{"formula": "Ni3In2Ge", "sg": "P6/mmm, #191", "case": "keeping the Ni3In2Sn lattice", "xc": "AM05", "electronic DOS in a window of about ±0.2 eV centered on the Fermi energy [states/eV per atom]": 0.640, "maximum site-projected spin moment [Bohr magnetons]": 0.000}
{"formula": "BaPt2Zn3", "sg": "P6/mmm, #191", "xc": "WC", "electronic DOS in a window of about ±0.2 eV centered on the Fermi energy [states/eV per atom]": 0.384}
{"formula": "Hf2SSe2Te", "sg": "P3m1, #156", "case": "uniaxially strained by -0.75% along [11-20]", "xc": "r2SCAN+D3(BJ)", "electronic DOS in a window of about ±0.2 eV centered on the Fermi energy [states/eV per atom]": 0.181, "energy relative to the unstrained structure [meV per atom]": 0.546, "uniaxial tensile stress (negative in compression) [GPa]": -0.795}
{"formula": "CaCu", "sg": "Cmcm, #63", "case": "keeping the CaAu lattice", "xc": "HSE", "electronic DOS in a window of about ±0.2 eV centered on the Fermi energy [states/eV per atom]": 0.419, "mean Fermi velocity ⟨v_F⟩ [10⁵ m/s]": 6.875}
{"formula": "TaV2SiC4", "sg": "P3m1", "case": "-2% biaxial strain in the (10-10) plane", "xc": "TM", "electronic DOS in a window of about ±0.2 eV centered on the Fermi energy [states/eV per atom]": 0.584}
{"formula": "AgBrCl", "sg": "P21/m", "xc": "r2SCAN+D3(BJ)", "electronic DOS in a window of about ±0.2 eV centered on the Fermi energy [states/eV per atom]": 0.724}
{"formula": "CaCdAg4", "sg": "F-43m, #216", "xc": "LDA", "electronic DOS in a window of about ±0.2 eV centered on the Fermi energy [states/eV per atom]": 0.524}
{"formula": "Hf2V2CN3", "sg": "P4/mmm, #123", "xc": "HSE", "electronic DOS in a window of about ±0.2 eV centered on the Fermi energy [states/eV per atom]": 0.181, "electron spin polarization in an energy window around E_F [%]": 9.31}
{"formula": "CoSi", "sg": "Immm", "xc": "vdW-DF3-opt1", "electronic DOS in a window of about ±0.2 eV centered on the Fermi energy [states/eV per atom]": 0.548, "mean Fermi velocity ⟨v_F⟩ [10⁵ m/s]": 2.980}
{"formula": "HfZr2N", "sg": "C2, #5", "case": "uniaxially strained by -0.5% along [100]", "xc": "r²SCAN", "electronic DOS in a window of about ±0.2 eV centered on the Fermi energy [states/eV per atom]": 0.443, "energy relative to the unstrained structure [meV per atom]": 0.237, "uniaxial tensile stress (negative in compression) [GPa]": -0.878}
{"formula": "ordered MoS1.5Te0.5", "sg": "P3m1, #156", "xc": "revTPSS", "electronic DOS in a window of about ±0.2 eV centered on the Fermi energy [states/eV per atom]": 0.348}
{"formula": "MgMnNi4Au2N2", "sg": "I4/mmm", "case": "-3% biaxial strain in the (100) plane", "xc": "PBEsol+SOC", "remark": "not the ground state", "electronic DOS in a window of about ±0.2 eV centered on the Fermi energy [states/eV per atom]": 0.475, "maximum site-projected spin moment [Bohr magnetons]": 3.033, "maximum on-site orbital magnetic moment (absolute value) [Bohr magnetons]": 0.020}
{"formula": "CaIrCuZn", "sg": "R3m, #160", "xc": "GGA-PBEsol", "electronic DOS in a window of about ±0.2 eV centered on the Fermi energy [states/eV per atom]": 0.433, "mean Fermi velocity ⟨v_F⟩ [10⁵ m/s]": 5.169, "Hill shear modulus [GPa]": 31.85, "VRH Young's modulus [GPa]": 83.02, "elastic tensor component C11 [GPa]": 183.6, "elastic tensor component C12 [GPa]": 84.35}
{"formula": "ordered Hf0.25Zr0.75N", "sg": "Pmmm, #47", "xc": "rSCAN", "electronic DOS in a window of about ±0.2 eV centered on the Fermi energy [states/eV per atom]": 0.310}
{"formula": "TaTiN2", "sg": "Pmc21", "xc": "GGA-PBEsol", "electronic DOS in a window of about ±0.2 eV centered on the Fermi energy [states/eV per atom]": 0.483, "Hill shear modulus [GPa]": 70.71, "VRH Young's modulus [GPa]": 190.8, "Poisson's ratio (Voigt–Reuss–Hill average)": 0.349, "polycrystalline longitudinal sound velocity [km s⁻¹]": 5.931, "polycrystalline transverse sound velocity [km s⁻¹]": 2.855}
{"formula": "CdNiSnSe4", "sg": "I-4, #82", "case": "keeping the CdZnSnSe4 lattice", "xc": "GGA-PBEsol", "electronic DOS in a window of about ±0.2 eV centered on the Fermi energy [states/eV per atom]": 0.634, "electron spin polarization in an energy window around E_F [%]": -63.21, "maximum site-projected spin moment [Bohr magnetons]": 1.028}
{"formula": "WMo2", "sg": "P-1, #2", "case": "(010) biaxial strain, ε = -3%", "xc": "HISS", "electronic DOS in a window of about ±0.2 eV centered on the Fermi energy [states/eV per atom]": 0.349, "energy relative to the unstrained structure [meV per atom]": 50.88, "average in-plane stress (σ_xx + σ_yy)/2 (tensile > 0) [GPa]": -18.16}
{"formula": "HfReSe2Te2", "sg": "P-6m2, #187", "xc": "optB88-vdW", "electronic DOS in a window of about ±0.2 eV centered on the Fermi energy [states/eV per atom]": 0.562}
{"formula": "Ag", "sg": "Fm-3m", "case": "-0.8% uniaxial strain along [111]", "experiment": "unstrained Ag (Fm-3m): plasma energy 9.01 eV (from infrared optical properties), plasma energy 9 eV, plasma energy 9.2 eV (optical constants)", "xc": "GGA-PBEsol", "electronic DOS in a window of about ±0.2 eV centered on the Fermi energy [states/eV per atom]": 0.262, "mean Fermi velocity ⟨v_F⟩ [10⁵ m/s]": 14.20, "orientationally averaged unscreened plasma frequency [eV]": 9.202, "intraband plasma energy for polarisation parallel to the basal plane [eV]": 9.190, "unscreened plasma frequency along c [eV]": 9.226, "directionally averaged resistivity–mean free path product [10⁻¹⁶ Ω m²]": 8.368}
{"formula": "La2Ir2Ag", "sg": "Immm", "xc": "SCAN", "electronic DOS in a window of about ±0.2 eV centered on the Fermi energy [states/eV per atom]": 0.615}
{"formula": "Ca4Cu3AuGa2", "sg": "Cm, #8", "case": "under biaxial strain of +2% in the (001) plane, other dimensions fixed", "xc": "GGA-PBEsol", "electronic DOS in a window of about ±0.2 eV centered on the Fermi energy [states/eV per atom]": 0.536, "energy relative to the unstrained structure [meV per atom]": 6.796, "average in-plane stress (σ_xx + σ_yy)/2 (tensile > 0) [GPa]": 2.492}
{"formula": "Cd2Zn", "sg": "C2/m, #12", "case": "keeping the Au2Zn lattice", "xc": "GGA-PBEsol", "electronic DOS in a window of about ±0.2 eV centered on the Fermi energy [states/eV per atom]": 0.296, "mean Fermi velocity ⟨v_F⟩ [10⁵ m/s]": 13.15}
{"formula": "ZrNb3C2N2", "sg": "P4/mmm, #123", "case": "keeping the TiNb3C2N2 lattice", "xc": "HSE", "electronic DOS in a window of about ±0.2 eV centered on the Fermi energy [states/eV per atom]": 0.328}
{"formula": "PtRhCu6", "sg": "P4/mmm, #123", "xc": "LDA", "electronic DOS in a window of about ±0.2 eV centered on the Fermi energy [states/eV per atom]": 0.668}